DFT-LDA run on TiReFeRh [P4mm] finished: energy of formation = -0.1 eV/atom
GGA-PBEsol run on CuGaSSe [Cc] finished: energy of formation = -0.5 eV/atom
GGA-PBEsol run on Ba₂OS [R-3m] finished: energy of formation = -2.3 eV/atom
GGA-PBE run on Ca₃MgNi₁₄ [R3m] finished: energy of formation = -0.2 eV/atom
GGA-PBE run on HfMo₃N₄ [P-3m1] (remark: doubtful: it includes the strain energy of another functional's geometry) finished: energy of formation = -0.6 eV/atom
SCAN run on TiW₂NbSi₄ [Pmm2] (remark: doubtful: it includes the strain energy of another functional's geometry) finished: energy of formation = -0.2 eV/atom
DFT-LDA run on MgGa₂As₂ [Cmmm] finished: energy of formation = 0.1 eV/atom
rev-vdW-DF2 run on ordered TiS₁.₅Se₀.₅ [P3m1] finished: energy of formation = -1.3 eV/atom
GGA-PBE run on TaNbO₅ [Pm] finished: energy of formation = -2.8 eV/atom
r²SCAN+rVV10 run on TiPtS₄ [P2/m] finished: energy of formation = -1.0 eV/atom
r2SCAN meta-GGA run on Sn₂ZrSiGe₄ [Pm] finished: energy of formation = 0.2 eV/atom
SevenNet-0 (machine-learned potential) run on W₈CoCuSi₂ [P422] finished: energy of formation = -0.1 eV/atom
DFT-LDA run on Zr₂CN [Imma] (remark: doubtful: it includes the strain energy of another functional's geometry) finished: energy of formation = -1.6 eV/atom
GGA-PBEsol run on ordered Sn₀.₅Si₀.₅O₂ [P6₃mc] (remark: doubtful: it includes the strain energy of another functional's geometry) finished: energy of formation = -2.0 eV/atom
GGA-PBEsol run on ZrMoN₂ [R-3m] (remark: doubtful: it includes the strain energy of another functional's geometry) finished: energy of formation = -1.2 eV/atom
SevenNet-l3i5 (machine-learned potential) run on KLiWCl6 [F-43m] finished: energy of formation = -1.2 eV/atom
SevenNet-0 (machine-learned potential) run on K2SeO [P-6m2] finished: energy of formation = -0.9 eV/atom
PW91 run on YGaN₂ [P4/mmm] finished: energy of formation = -0.7 eV/atom
GGA-PBE run on NbAg [R-3m] finished: energy of formation = 0.3 eV/atom
r²SCAN+D3(BJ) run on LiWO₃ [R-3c] finished: energy of formation = -2.3 eV/atom
r2SCAN meta-GGA run on CoNiRh4S8 [F-43m] (remark: doubtful: it includes the strain energy of another functional's geometry) finished: energy of formation = -0.6 eV/atom
GGA-PBE run on Hg₂CuSn [Fm-3m] finished: energy of formation = 0.3 eV/atom
PET-OMat-S+D3(BJ) (machine-learned potential) run on ordered InP₀.₆As₀.₄ [R3m] finished: energy of formation = -0.2 eV/atom
PET-OMAD-S (machine-learned potential) run on MoSn₂S₃Se₃ [P3m1] (remark: doubtful: it includes the strain energy of another functional's geometry) finished: energy of formation = -0.4 eV/atom
GGA-PBE run on V₂Nb [P-3m1] finished: energy of formation = 0.3 eV/atom
SevenNet-0 (machine-learned potential) run on TaWCN [P3m1] finished: energy of formation = -0.3 eV/atom
r2SCAN meta-GGA run on KMgLaH₆ [P3m1] finished: energy of formation = -0.4 eV/atom
GGA-PBE run on ordered Sc₀.₆₂₅Al₀.₃₇₅N [P2/m], Pm order with 54% unlike pairs finished: energy of formation = -1.5 eV/atom
PBE+D3(BJ) run on ordered Hf₀.₇₅Zr₀.₂₅Se₂ [P-1] finished: energy of formation = -1.3 eV/atom
GGA-PBEsol run on Sc₂TaAsN₄ [P-6m2] (remark: doubtful: it includes the strain energy of another functional's geometry) finished: energy of formation = -1.4 eV/atom
GGA-PBE run on Ba₂ZrRuO₆ [Fm-3m] finished: energy of formation = -2.5 eV/atom
PET-OMAD-S (machine-learned potential) run on TlTe [I4/mcm] finished: energy of formation = -0.2 eV/atom; vs measured: formation enthalpy -45 kJ/mol, or -0.233 eV per atom (at 298 K, by electromotive force measurements)